Computed values

At the B3LYP level, CdI2-type ferrous iodide (remark: it relaxed far from the starting structure) shows a theoretical E_gap of 3.12 eV.

At the HSE06 hybrid DFT level, layered perovskite Sr2RuO4 [I4/mmm] shows a c33 of 256 GPa, a c44 of 62.3 GPa and a c66 of 58.9 GPa. Experimentally, Sr2RuO4 (I4/mmm) has a C33 of 257.2 GPa (tetragonal layered perovskite, single crystal, 4 K, resonant ultrasound spectroscopy), a C44 of 69.5 GPa (tetragonal layered perovskite, single crystal, 4 K, resonant ultrasound spectroscopy) and a C66 of 61.2 GPa (300 K, resonant ultrasound spectroscopy).

According to vdW-DF-cx, orthorhombic antimony selenoiodide (SbSeI) [Pnma] has a theoretical E_gap of 1.26 eV. In experiments on it, the optical gap is 1.66 eV (single crystal, 300 K, optical transmission).

At the r²SCAN+rVV10 level, CaTiSiO5 [C2/c] shows a bulk modulus of 140 GPa. In the lab, it shows a bulk modulus of 131.4 GPa (titanite A2/a, isothermal, high-pressure A2/a phase, fit to data above 3.6 GPa, K' fixed at 4, high-pressure X-ray diffraction).

At the DFT (PBEsol) level, rock-salt chromium mononitride [Fm-3m] shows an E_f of -0.60 eV per atom. Measurements on it find a formation enthalpy of -123.1 kJ/mol (298 K).

According to PBEsol, harmonic, on the crystal relaxed again in that, orthorhombic terbium manganite (TbMnO₃) [Pnma] (remark: without LO-TO splitting) has a highest-frequency Γ mode without LO–TO splitting of 539 cm^-1. As measured, it has a highest zone-centre phonon of 644.4 cm⁻¹ (orthorhombic perovskite, single crystal, 300 K, far-infrared reflectivity).

At the PBE0 level, monoclinic zirconium trisulfide (ZrS₃) [P2₁/m] shows a volume per atom of 22.6 Å³ per atom.

According to r²SCAN with independent particles and HSE06's gap, at long wavelengths, scheelite calcium tungsten oxide (r²SCAN-relaxed geometry) has a refractive index n of 1.98 and a birefringence of 0.0429. Experiment gives it a refractive index of 1.92 (scheelite, at 589 nm, mean index) and a size of the birefringence of 0.016 (scheelite, at 589 nm, natural).

At the DFT-LDA level, L21 GaMnRu₂ (remark: in its own antiferromagnetic order) shows a net spin moment of 0.00 μB per atom.

According to HSE06+D3, monoclinic FeK₂Ge₃Se₈ [P2₁] (remark: D3 may have made this false) has a lattice parameter along the a axis of 7.322 Å, a b of 12.028 Å, a unit cell dimension c of 17.431 Å and a ∠(a, c) of 97.52 °.

At the revPBE+D3 level, BaFeF4 [Cmc21] shows a Fe spin moment of 3.30 μ_B. In the lab, BaFeF4 (Cmc21) shows an ordered moment of 4.2 μB (for Fe).

According to revPBE, monoclinic barium tin sulfide (BaSnS₂) [P2₁/c] has a lattice parameter along the a axis of 6.276 Å, a b of 12.833 Å, a unit cell dimension c of 6.399 Å and a ∠(a, c) of 93.26 °. As measured, BaSnS2 (P21/c) has a = 6.092, b = 12.162, c = 6.246 Å (monoclinic, P21/c setting, powder XRD, on the paper's own axes).

According to LC-ωPBE, SrMgSnSe4 [Fdd2] (on the r2SCAN+rVV10 structure) has a theoretical E_gap of 7.48 eV. In the lab, SrMgSnSe4 (orthorhombic) shows a band gap of 1.8 eV.

According to revPBE+D3, double perovskite barium nickel tungstate has a volume per atom of 13.2 Å³ per atom. Measurements on Ba2NiWO6 (Fm-3m) find a volume of 13.11 Å³/atom (diffraction).

At the PBE0 level, monoclinic Nb₂K₃AsSe₁₁ [Cc] shows a lattice parameter along the a axis of 15.114 Å, a b of 13.373 Å, a unit cell dimension c of 10.074 Å and a ∠(a, c) of 99.43 °.

According to evGW0, cubic BAs [F-43m] (on the r2SCAN structure) has a theoretical lowest direct bandgap of 4.37 eV. When BAs (F-43m) is measured, the smallest direct gap is 4.12 eV (zinc blende, 300 K, spectroscopic ellipsometry).

According to DFT-LDA, orthorhombic cerium monosilicide (CeSi) [Pnma] has a Ce spin moment of 0.25 μ_B.

At the optB86b-vdW level, BiMnO3 [C2/c] (remark: without LO-TO splitting) shows a highest-frequency Γ mode without LO–TO splitting of 523 cm^-1. When BiMnO3 (C2/c) is measured, the highest zone-centre phonon is 637 cm⁻¹ (at 300 K, by Raman spectroscopy, on a single crystal).

At the r²SCAN+rVV10 level, orthorhombic diarsenic pentoxide shows a lattice parameter along the a axis of 4.637 Å, a b of 8.389 Å and a unit cell dimension c of 8.688 Å. In experiments on it, a = 4.626, b = 8.449, c = 8.646 Å (diffraction, on the paper's own axes).

At the r²SCAN+rVV10 level, rhombohedral boron carbide [R-3m] shows a c33 of 548 GPa, a c44 of 154 GPa and a c66 of 204 GPa.

According to r²SCAN+D4, scheelite-type strontium molybdate has a volume per atom of 14.5 Å³ per atom. Experimentally, SrMoO4 (I41/a) has a volume of 14.59 Å³/atom (diffraction).

According to r2SCAN meta-GGA, PbFCl-type barium fluoride chloride has an E_coh of 5.04 eV per atom.

At the AM05 level, monoclinic cesium bismuth telluride (CsBi₄Te₆) [C2/m] shows a volume per atom of 36.9 Å³ per atom. When it is measured, the volume is 36.49 Å³/atom (293 K, diffraction).

According to HSE06 hybrid DFT, LaPO4 [P21/c] has a lattice parameter along the a axis of 6.497 Å, a b of 7.103 Å, a unit cell dimension c of 8.273 Å and a ∠(a, c) of 126.01 °. As measured, it has a = 6.839, b = 7.075, c = 6.508 Å (monazite, P21/n setting, powder XRD, on the paper's own axes).